First-principles data

With PBEsol+U, we obtain for tetragonal potassium ferrite (space group I-42d) a largest spin moment on one atom of 4.051 μB. Measurements on KFeO2 (Pbca) find an ordered moment of 3.91 μB (for Fe, neutron powder diffraction).
With DFT (LDA), we obtain for a neutral Hf vacancy (site 1 of 2) in Hf3ZrO8 (space group I-42m) (24-atom cell) a net spin moment of the cell of 4 μB and a largest spin moment on one atom of 0.664 μB.
Calculations on H substituting for O (site 1 of 5) in NaBaScSi2O7 (space group P21/m) (1 in 14) with DFT (r2SCAN) yield a net spin moment of the cell of 1 μB and a largest spin moment on one atom of 0.102 μB.
Calculations on a neutral Al_i center in tetragonal ScAl4N5 (space group I-4m2) (50-atom host supercell, chemical potentials taken from the elemental phases) with optPBE-vdW (remark: doubtful: it includes the strain energy of another functional's geometry) yield a formation energy of 5.68 eV.
Calculations on trigonal Pb2SnSTe2 (space group P3m1) with DFT (r2SCAN) yield a formation energy of -0.46 eV per atom.
Calculations on KCrS2 (space group R3m) with DFT-PBEsol yield a largest spin moment on one atom of 2.833 μB. When KCrS2 (R-3m) is measured, the ordered moment is 3.04 μB (powder, for Cr, neutron diffraction).
With DFT-PBEsol, we obtain for the orthorhombic CoPt2Cu4 (010) surface (space group Immm) (9.0 Å thick film) a work function of 5.01 eV.
With DFT-PBEsol, we obtain for a Li_Al center in cubic PdAl2 (space group Fm-3m) (1 out of 32) (remark: doubtful) a density of states within about 0.4 eV of the Fermi level of 0.361 states/eV per atom.